First-principles data

zinc-blende CdSe (#216), +1.6% biaxial strain in the (001) plane
functional: PBE+D3(BJ)
atomic volume: 29 Å3/atom
experiment: unstrained CdSe (P63mc): volume 28.05 Å³/atom (diffraction)

zinc-blende BP (#216), at 10 GPa
functional: PBE+D3
atomic volume: 11 Å3/atom
experiment: BP (F-43m) at ambient pressure: volume 11.77 Å³/atom (diffraction)

hexagonal WVN2 (#187)
functional: DFT (PBE)
atomic volume: 10 Å3/atom

L11 NiCu
functional: DFT (PBEsol)
atomic volume: 11 Å3/atom

hexagonal VB2
functional: DFT (r2SCAN)
atomic volume: 8 Å3/atom
experiment: volume 7.93 Å³/atom (295 K, diffraction)

trigonal WSiN2 (#156)
functional: DFT (PBEsol)
atomic volume: 10 Å3/atom

fluorite CaF2
functional: PBE+D3
atomic volume: 14 Å3/atom
experiment: volume 13.59 Å³/atom (diffraction)

AgMo (P4/nmm)
functional: DFT (PBE)
atomic volume: 17 Å3/atom

hexagonal Be (#194), -2.4% uniaxial strain along [0001]
functional: optB88-vdW
atomic volume: 8 Å3/atom
experiment: unstrained Be (P63/mmc): volume 8.11 Å³/atom (diffraction)

hexagonal LiO (#194), -3% biaxial strain in the (11-20) plane
functional: AM05
atomic volume: 8 Å3/atom
experiment: unstrained LiO (P63/mmc): volume 8.47 Å³/atom (diffraction)

CrB-type CaSi (#63)
functional: PET-OMAD-S (machine-learned potential)
atomic volume: 23 Å3/atom
experiment: volume 24.22 Å³/atom (diffraction)

cubic Sr2ClF3 (#224)
functional: DFT (PBEsol)
atomic volume: 19 Å3/atom

HfRh3 (Pm-3m)
functional: PW91
atomic volume: 15 Å3/atom
experiment: volume 14.96 Å³/atom (diffraction)

rhombohedral BeZnSeTe (#160)
functional: PET-OMAD-S (machine-learned potential)
atomic volume: 22 Å3/atom

NiAs-type PtSn (P63/mmc)
functional: PET-OMAD-S (machine-learned potential)
atomic volume: 20 Å3/atom
experiment: volume 19.91 Å³/atom (diffraction)

trigonal TaTiMo (#156)
functional: DFT (r2SCAN)
atomic volume: 17 Å3/atom

Na3LiO2 (Pn-3m)
functional: PET-OMAD-S (machine-learned potential)
atomic volume: 13 Å3/atom

alpha-quartz SiO2 (#152), +1% biaxial strain in the (0001) plane
functional: DFT (PBEsol)
atomic volume: 13 Å3/atom
experiment: unstrained SiO2 (P3121): volume 12.62 Å³/atom (diffraction)

cubic Mg3CdTe4 (#215)
functional: DFT (r2SCAN)
atomic volume: 34 Å3/atom

NiAs-type SnCu, at 2 GPa
functional: DFT (r2SCAN)
atomic volume: 18 Å3/atom
experiment: SnCu (P63/mmc) at ambient pressure: volume 19.33 Å³/atom (diffraction)

tetragonal Hg2ZnTe3 (#119)
functional: Stillinger-Weber (force field)
atomic volume: 32 Å3/atom

L12 PdCu3, -0.8% biaxial strain in the (001) plane
functional: CHGNet 0.3.0 (machine-learned potential)
atomic volume: 13 Å3/atom
experiment: unstrained PdCu3 (Pm-3m): volume 12.56 Å³/atom (diffraction)

delta-WN (P-6m2)
functional: DFT (LDA)
atomic volume: 10 Å3/atom
experiment: volume 10.23 Å³/atom (diffraction)

LuBr2 (Fm-3m)
functional: AM05
atomic volume: 26 Å3/atom